{"compound": "lithium hexathiohypodiphosphate", "space_group": "P-31m, no. 162", "method": "HSE06+D3", "calculated band gap [eV]": 3.6, "experiment": "Li4P2S6 (trigonal P321): band gap 3.74 eV (powder, diffuse reflectance spectroscopy)"}
{"compound": "KBaI3", "space_group": "Pnma, no. 62", "method": "r2SCAN+rVV10", "energy of formation [eV per atom]": -1.9}